Calculated properties

trigonal WMoSe3Te [#156] | PBE+D3(BJ) | calculated width of the largest electronic gap close to EF: 0.646 eV | calculated HOMO-LUMO gap: 0.646 eV
hexagonal Ga2TeSe [#186] | HSE06@PBE | calculated width of the largest electronic gap close to EF: 1.080 eV | calculated HOMO-LUMO gap: 1.080 eV [observed: GaTe0.5Se0.5 (alloy, monoclinic, C2/m): band gap 1.8 eV (nanostructure, photoluminescence)]
lonsdaleite (C) [#194] | HSE03 | calculated width of the largest electronic gap close to EF: 4.159 eV | calculated HOMO-LUMO gap: 4.159 eV [observed: C (diamond, Fd-3m): band gap 5.4 eV (300 K)]
monoclinic Al5PAs4 [#8], Sn(Al) defect (site 1 of 5), sublattice concentration 1/15 | GGA-PBE | calculated width of the largest electronic gap close to EF: 1.321 eV | calculated HOMO-LUMO gap: 0.000 eV
cubic Cs2SnI6 [#225] | HSE | calculated width of the largest electronic gap close to EF: 2.449 eV | calculated HOMO-LUMO gap: 1.012 eV
Sb2Se2Te, As(Te) defect in a sheet, As doping level: 14.3% | HSE | calculated width of the largest electronic gap close to EF: 0.878 eV | calculated HOMO-LUMO gap: 0.102 eV | net spin magnetisation per cell: 1 μB | maximum site-projected spin moment: 0.086 μB
orthorhombic GeSiO4 [#20], N(O) defect (site 1 of 2), sublattice concentration 1/16 | WC | calculated width of the largest electronic gap close to EF: 2.765 eV | calculated HOMO-LUMO gap: 0.942 eV
hexagonal MoSeTe [#186], Sb(Se) defect, +1% biaxial strain in the (0001) plane, 1/8 doping | DFT-LDA | calculated width of the largest electronic gap close to EF: 0.268 eV | calculated HOMO-LUMO gap: 0.000 eV
cubic BaSnO3, La(Ba) defect, sublattice concentration 1/8 | GGA-PBEsol | calculated width of the largest electronic gap close to EF: 0.851 eV | calculated HOMO-LUMO gap: 0.000 eV [observed: BaSnO3 (cubic perovskite, Pm-3m): band gap 2.99 eV (single crystal, 298 K, indirect, melt-grown, undoped, optical absorption)]
trigonal In2Ga6Se5S3 [#156] | HSE06@PBE | calculated width of the largest electronic gap close to EF: 1.490 eV | calculated HOMO-LUMO gap: 1.490 eV
monoclinic K6Si2O7 [#14] | r²SCAN | calculated width of the largest electronic gap close to EF: 4.261 eV | calculated HOMO-LUMO gap: 4.261 eV
hexagonal SiO2 [#182], S(O) defect (site 2 of 2), sublattice concentration 1/24 | HSE03 | calculated width of the largest electronic gap close to EF: 5.364 eV | calculated HOMO-LUMO gap: 5.364 eV [observed: undoped SiO2 (phase not stated): band gap 9.0 eV (indirect)]
tetragonal Ba2HfZrO6 [#123], F(O) defect (next to 1 Hf and 1 Zr), F doping level: 4.17% | GGA-PBEsol | calculated width of the largest electronic gap close to EF: 3.362 eV | calculated HOMO-LUMO gap: 0.000 eV
tetragonal MgCdF4 [#123], Cd(Mg)^× defect, 24 atoms per supercell | GGA-PBE | calculated width of the largest electronic gap close to EF: 3.455 eV | calculated HOMO-LUMO gap: 3.455 eV
trigonal WMoS2Se2 [#156] | GFN1-xTB (tight binding) (remark: doubtful: it relaxed to a cell whose proportions differ from the given one's by over 8%) | calculated width of the largest electronic gap close to EF: 0.418 eV | calculated HOMO-LUMO gap: 0.418 eV [observed: WMoS2Se2 (alloy, P63/mmc): optical gap 1.74 eV (nanostructure, UV-Vis absorbance)]
tetragonal MnS [#119], S(i)^× defect, 32 atoms per supercell | r2SCAN+rVV10 | calculated width of the largest electronic gap close to EF: 0.733 eV | calculated HOMO-LUMO gap: 0.000 eV
tetragonal CdAs2 [#98], Ag(Cd) defect, sublattice concentration 1/8 | r²SCAN | calculated width of the largest electronic gap close to EF: 0.606 eV | calculated HOMO-LUMO gap: 0.000 eV [observed: undoped CdAs2 (I4122): band gap 1.0 eV (approximate value, crystalline)]
trigonal YScAlN3 [#156], V(N)^× defect (next to 3 Sc and 3 Y), 24 atoms per supercell | HSE (remark: doubtful) | calculated width of the largest electronic gap close to EF: 0.590 eV | net spin magnetisation per cell: 0.010 μB | maximum site-projected spin moment: 0.005 μB
trigonal HgZn5S3Se3 [#156], Al(Zn) defect (site 5 of 5), Al doping level: 6.67% | r2SCAN+D3(BJ) | calculated width of the largest electronic gap close to EF: 0.948 eV | calculated HOMO-LUMO gap: 0.000 eV
monoclinic W2MoS6 [#8] | GGA-PBE | calculated width of the largest electronic gap close to EF: 0.885 eV | calculated HOMO-LUMO gap: 0.885 eV
monoclinic CsH2PO4 [#4], Sn(P) defect, Sn doping level: 25% | HSEsol | calculated width of the largest electronic gap close to EF: 4.403 eV | calculated HOMO-LUMO gap: 0.063 eV | net spin magnetisation per cell: 1 μB | maximum site-projected spin moment: 0.214 μB
rhombohedral LiCl [#166], Zn(Li) defect, +1% biaxial strain in the (111) plane, 1/16 doping | WC (remark: doubtful: a missing or small moment may come from starting with too little spin, or none) | calculated width of the largest electronic gap close to EF: 4.087 eV | calculated HOMO-LUMO gap: 0.000 eV [observed: undoped LiCl (NaCl structure, Fm-3m): band gap 9.4 eV]
KNaI2 [R-3m], Br substituting for I, 1 in 14 | HSE06@PBE | calculated width of the largest electronic gap close to EF: 4.743 eV | calculated HOMO-LUMO gap: 4.743 eV
Mg2Zn3SeTe4 [Cm] | HSE06@PBE | calculated width of the largest electronic gap close to EF: 1.334 eV | calculated HOMO-LUMO gap: 1.334 eV